DFT results

PbS2 (Pnnm)
functional: HSE06
lattice constant a: 5.406 Å
lattice constant b: 7.022 Å
lattice constant c: 4.465 Å
density: 5.316 g/cm³
mean distance to the nearest neighbour: 2.365 Å

Si2GeO6 (Cc)
functional: r2SCAN
density: 3.205 g/cm³
mean distance to the nearest neighbour: 1.630 Å
lattice constant a: 13.93 Å
lattice constant b: 4.906 Å
lattice constant c: 8.710 Å
β of the conventional cell: 128.5 °

Ta2BaO6 (C2/m)
functional: TASK
mean electron effective mass: 1.11 electron masses

PbMn2 (P63/mmc)
functional: PBEsol+DMFT
largest lasting moment of a d shell in the paramagnet: 3.509 μB
largest instantaneous moment of a d shell: 3.656 μB

Y2CaF8 (C2/m)
functional: r2SCAN
volume: 16 Å³ per atom

RhRu (Pm-3m)
functional: HSE12
density of states within about 0.2 eV of the Fermi level: 0.501 states/eV per atom
spin polarisation near the Fermi level: -72.86 %
largest spin moment on one atom: 2.721 μB

B3 BeTe
functional: PET-OMAD-S (machine-learned potential)
mean lattice thermal conductivity at 300 K: 89.58 W/(m K)
mean lattice thermal conductivity at 300 K with a single isotope of each element: 173.9 W/(m K)

Au2InSb (Pm), -0.75% uniaxial strain along [010]
functional: r2SCAN
density of states within about 0.2 eV of the Fermi level: 0.383 states/eV per atom
mean Fermi velocity: 9.423 10⁵ m/s
energy relative to the unstrained cell: 0.174 meV/atom
uniaxial stress, positive in tension: -0.322 GPa

SnGe3C2 (Cm)
functional: LDA
density of states within about 0.2 eV of the Fermi level: 0.257 states/eV per atom

PbAl2Br6 (R3), on the lattice of Ga2PbBr6
functional: PET-OMat-S+D3(BJ) (machine-learned potential)
remark: without LO-TO splitting
highest zone-center phonon frequency: 466 cm⁻¹

CaIrO3-type MgGeO3
functional: G0W0+BSE
refractive index at 589 nm with excitons: 1.920
expt.: MgGeO3 (phase not stated): refractive index = 1.755 (at 589 nm, middle principal value)

InSc7O12 (Pm)
functional: r2SCAN
volume: 11 Å³ per atom

TeO2 (Fdd2)
functional: PBEsol
volume: 16 Å³ per atom
expt.: TeO2 (P41212): volume = 14.66 Å³/atom (diffraction)

Al4MgAs4Se (R3m)
functional: PBEsol
hole mass (harmonic mean over directions): 0.309 m_e

Ag2GeS3 (Imm2)
functional: r2SCAN
calculated band gap: 0.2 eV
expt.: Ag2GeS3 (Cmc21): band gap = 1.98 eV (optical absorption edge)

TaTiPd2 (P4mm)
functional: PBEsol
formation energy: -0.5 eV per atom